According to r2SCAN+rVV10, rhombohedral InLa$_{4}$RbSb$_{2}$Te$_{2}$ (R$\bar{3}$m, No. 166) has a bulk modulus of 40 GPa.
At the r2SCAN+rVV10 level, triclinic Bi$_{7}$IrP$_{8}$O$_{32}$ (P1, No. 1) shows a bulk modulus of 108 GPa.
At the r²SCAN level, monoclinic CoLaO$_{3}$ (P2$_{1}$/m, No. 11) shows a bulk modulus of 157 GPa. In the lab, CoLaO3 (R-3c) shows a bulk modulus of 150 GPa (high-pressure synchrotron X-ray powder diffraction).
At the r²SCAN level, hexagonal Re$_{2}$B$_{3}$ (P6$_{3}$/mmc, No. 194) shows a bulk modulus of 359 GPa.
According to r2SCAN+rVV10, Tm2OS2 (P21/c) has a bulk modulus of 108 GPa.
According to r²SCAN, orthorhombic Al$_{2}$Si$_{2}$O$_{7}$ (Pnma, No. 62) has a bulk modulus of 60 GPa.
According to r²SCAN, monoclinic Ta$_{3}$YO$_{9}$ (P2$_{1}$/m, No. 11) has a bulk modulus of 149 GPa.
According to r²SCAN, cubic Pt$_{3}$Ta (Pm$\bar{3}$m, No. 221) has a bulk modulus of 283 GPa.